hexagonal HfN2Zr (space group P-6m2, #187) by DFT (PBE) → E_f -1.72 eV atom⁻¹
rhombohedral CdPbTe2 (space group R3m, #160) by SevenNet-l3i5 (machine-learned potential) → lowest zone-center optical phonon frequency (negative if imaginary) 12.88 cm-1
BaB6 (space group Pm-3m) by r2SCAN meta-GGA → lowest zone-center optical phonon frequency (negative if imaginary) 195.6 cm-1
Zn6WTeN8 (space group Pm), +1.2% uniaxial strain along [001] by DFT (PBE) → calculated smallest valence-to-conduction band gap at the same k-point 1.333 eV
Sr2HfSiO6 (space group Fm-3m) by r2SCAN+D3(BJ)-ATM → lowest zone-center optical phonon frequency (negative if imaginary) 96.60 cm-1, orientationally averaged electronic relative permittivity ε_r,∞ 3.932, orientationally averaged refractive index in the long-wavelength limit 1.983, refractive index difference n_e − n_o 0.000
tetragonal CuKN2Ti (space group P-4m2, #115), +1% biaxial strain in the (001) plane by LDA (VWN) → m_h* (harmonic average over directions) 1.340 m_e
trigonal Ga2InO6Sc (space group P-3m1, #164) by SevenNet-l3i5+D3(BJ) (machine-learned potential) → E_f -2.28 eV atom⁻¹
orthorhombic Hf2O8TiZr (space group Pmm2, #25), at 4.5 GPa by r2SCAN meta-GGA (remark: doubtful) → effective mass of electrons 2.95 m_e
cubic strontium titanate (space group Pm-3m, #221), -1.5% biaxial strain in the (111) plane by rigid-ion Morse (force field) → strain energy per atom 6.674 meV per atom, average in-plane stress (σ_xx + σ_yy)/2 (tensile > 0) -6.063 GPa
trigonal Al2Ni (space group P-3m1, #164) by DFT (PBEsol) → lowest zone-center optical phonon frequency (negative if imaginary) 170.3 cm-1
CoSbO3 (space group P4mm), -1.6% biaxial strain in the (001) plane by rev-vdW-DF2 → magnetization M 0.00 μB per atom
α-cristobalite SiO2 (space group P41212), -0.5% uniaxial strain along [001] by DFT (PBE) → lowest zone-center optical phonon frequency (negative if imaginary) 43.46 cm-1, orientationally averaged electronic relative permittivity ε_r,∞ 2.227 [measured: unstrained SiO2 (P41212): electronic permittivity = 2.21 (in the basal plane)]
orthorhombic InN3ScY (space group Imm2, #44) by SevenNet-0 (machine-learned potential) → volume 13.2 Å^3/atom
monoclinic N3Sc2Y (space group C2/m, #12) by SevenNet-0 (machine-learned potential) → VRH shear modulus G 102.5 GPa, Young's modulus (Voigt–Reuss–Hill average) 261.1 GPa
CaCl2-type VO2 (space group Pnnm) by DFT (PBE) → E_f -2.52 eV atom⁻¹ [measured: V2O4 (P21/c): formation enthalpy = -342 kcal/mol (298 K)]
rhombohedral ClCu3S3Te (space group R3m, #160), +1.6% biaxial strain in the (0001) plane, other dimensions held by DFT (PBE) → lowest zone-center optical phonon frequency (negative if imaginary) 59.66 cm-1
tetragonal CCr2NNb2 (space group P4mm, #99) by DFT (PBE) → calculated E_g 0.00 eV
Ru2IrCuAl2 (space group P4/mmm) by r2SCAN meta-GGA → density of electronic states g(E) within roughly 0.2 eV on either side of the Fermi level 0.951 states/eV per atom
rhombohedral C2TiW (space group R-3m, #166) by LAK → density of electronic states g(E) within roughly 0.2 eV on either side of the Fermi level 0.274 states/eV per atom, ⟨v_F⟩ 6.655 10⁵ m/s
rhombohedral CdS2Zn (space group R3m, #160), -2% biaxial strain in the (0001) plane by DFT (PBE) → volume 22.3 Å^3/atom
orthorhombic BaO6SnSrTi (space group Pmmm, #47) by r2SCAN meta-GGA (remark: doubtful: it includes the strain energy of another functional's geometry) → E_f -2.96 eV atom⁻¹
tetragonal CdK2Se4Si (space group I-4, #82) by DFT (PBE) → effective mass of electrons 0.28 m_e
orthorhombic F2SiSnTe2 (space group Pmn2_1, #31) by GLLB-SC → calculated smallest valence-to-conduction band gap at the same k-point 1.189 eV
tetragonal Cd4HgSe5 (space group I-4m2, #119) by rVV10 → calculated E_g 0.00 eV